TiNb5N6 (R32) by PET-MAD-S 1.6 (machine-learned potential) => ΔH<sub>f</sub> -1.4 eV/atom
γ-Si3N4 (Fd-3m) by r2SCAN+D3(BJ) (remark: doubtful: it includes the strain energy of another functional's geometry) => energy relative to the P63/m phase 135.1 meV atom⁻¹
NbCrN<sub>2</sub> (P-6m2, hexagonal) by PBEsol => DOS within ~0.2 eV of E<sub>F</sub> 0.666 states/eV per atom, mean Fermi velocity ⟨v<sub>F</sub>⟩ 2.296 10⁵ m/s, electron spin polarization in an energy window around E<sub>F</sub> 40.59 %, highest spin moment of any atom 0.540 μB
Hf<sub>2</sub>NbN<sub>3</sub> (Immm, orthorhombic), in the Ti<sub>2</sub>NbN<sub>3</sub> lattice by PBEsol => average distance from each atom to its closest neighbor 2.123 Å, mean distance between the hafnium site and the 6 closest atoms 2.127 Å
In<sub>7</sub>P<sub>4</sub>As<sub>3</sub> (R3m, rhombohedral) by GFN1-xTB (tight binding) => minimum optical phonon frequency ω<sub>min</sub> at the Γ point (imaginary modes negative) 20.67 cm^-1
C15 NbCr<sub>2</sub> (Fd-3m, cubic), +2% equibiaxial strain in (001) by PBE => calculated E<sub>gap</sub> 0.0 eV
In<sub>2</sub>TeSe (P4/mmm, tetragonal) by TPSS => ΔH<sub>f</sub> -0.2 eV/atom
CdI2 (R3m) by SevenNet-l3i5+D3(BJ) (machine-learned potential) => ΔH<sub>f</sub> -0.9 eV/atom [measured: CdI2 (phase not stated): formation enthalpy -48.6 kcal/mol (298 K)]
AuSb2 (Pa-3) by PBE => cell parameter a 6.781 Å, volumetric mass density 9.385 g/cc, average distance from each atom to its closest neighbor 2.813 Å [measured: a = 6.65 Å (C2 (pyrite type), diffraction), density 9.91 g/cm³ (aurostibite, calculated from X-ray cell)]
Hf<sub>2</sub>SnSiO<sub>8</sub> (I-4m2, tetragonal) by MACE-MPA-0+D3(BJ) (machine-learned potential) => minimum optical phonon frequency ω<sub>min</sub> at the Γ point (imaginary modes negative) 58.01 cm^-1
tungsten digermanide (I4/mmm, tetragonal), 1.5 GPa by PW91 => DOS within ~0.2 eV of E<sub>F</sub> 0.274 states/eV per atom, mean Fermi velocity ⟨v<sub>F</sub>⟩ 4.630 10⁵ m/s
Ba<sub>2</sub>CaPb<sub>3</sub>O<sub>9</sub> (P-3m1, trigonal) by r2SCAN => calculated E<sub>gap</sub> 0.0 eV
ZrNb<sub>2</sub>N<sub>3</sub> (P-3m1, trigonal) by PBE => cell volume per atom 11 Å^3/atom
Ge3Si (P-3m1), +1.6% uniaxial strain along [0001] by GFN1-xTB (tight binding) => minimum optical phonon frequency ω<sub>min</sub> at the Γ point (imaginary modes negative) 47.16 cm^-1
C11b tungsten disilicide, under uniaxial strain of -3.6% in the [001] direction, other dimensions fixed by PBE => DOS within ~0.2 eV of E<sub>F</sub> 0.080 states/eV per atom, elastic strain energy 34.01 meV atom⁻¹, stress along the uniaxial loading direction (positive for tension) -22.68 GPa
CuPt-type InGaAs<sub>2</sub> by r2SCAN => transverse wave speed c<sub>T</sub> in a polycrystalline solid 2.562 km s⁻¹, elastic-constant Debye temperature T<sub>D</sub> 287.6 K
WSSe (P-3m1, trigonal), +1% equibiaxial strain in (0001) by PBE+D3(BJ) => elastic strain energy 2.827 meV atom⁻¹, mean in-plane stress (negative in compression) 2.571 GPa
SnZn5S6 (P3m1) by r2SCAN (remark: doubtful: it includes the strain energy of another functional's geometry) => ΔH<sub>f</sub> -0.8 eV/atom
Mg3Hf2O7 (Cmc21) by HSEsol => calculated E<sub>g</sub>^dir 6.136 eV
GeSb<sub>2</sub>STe<sub>3</sub>, atomically thin sheet by PBEsol (remark: doubtful) => E<sub>vac</sub> − E<sub>CBM</sub> 4.3 eV
antimony pentoxide (P2<sub>1</sub>/c, monoclinic), 10 GPa by PBEsol => cell volume per atom 11 Å^3/atom [measured: Sb2O5 (C2/c) at ambient pressure: volume 11.37 Å³/atom (diffraction)]
SrPb2TeO6 (Fm-3m) by r2SCAN => calculated E<sub>gap</sub> 2.6 eV
TaNbB<sub>2</sub> (P2<sub>1</sub>/m, monoclinic), ordering with P21/m symmetry, 60% of pairs unlike by PET-OMat-S (machine-learned potential) => cell volume per atom 11 Å^3/atom
Na<sub>2</sub>ZnBr<sub>4</sub> (Pnma, orthorhombic), +1.6% biaxial strain parallel to (001), zero out-of-plane strain by PBEsol => conduction-band effective mass 0.35 m_0